* B2 Fe1 O6 Tl1 (No. 148): HSE06 hybrid DFT calculated least direct gap 3.49 eV, density 6.19 g/cm³, energy above competing phases 6 meV/atom
* defect chalcopyrite CdAl2Te4: HSE06 hybrid DFT calculated least direct gap 2.58 eV
* Ga6 O14 Sr5 (No. 14): HSE06 hybrid DFT calculated least direct gap 4.76 eV
* N6 Sc2 Zr3 (No. 12): HSE06 hybrid DFT calculated least direct gap 2.06 eV
* Cd23PtSe24 (Cm): HSE06 hybrid DFT calculated least direct gap 0.73 eV, density 6.69 g/cm³, energy above competing phases 190 meV/atom
* Na1 Pa1 Sb2 (No. 166): HSE06 hybrid DFT calculated least direct gap 1.48 eV, calculated band gap with spin-orbit coupling 1.20 eV
* AgO (I41/a): HSE06 hybrid DFT calculated least direct gap 1.13 eV, calculated band gap with spin-orbit coupling 0.92 eV; vs expt.: AgO (P21/c): band gap 1.0 eV (lower end of a quoted experimental range)
* Ca2 Ge1 I2 Sr1 (No. 22): HSE06 hybrid DFT calculated least direct gap 1.14 eV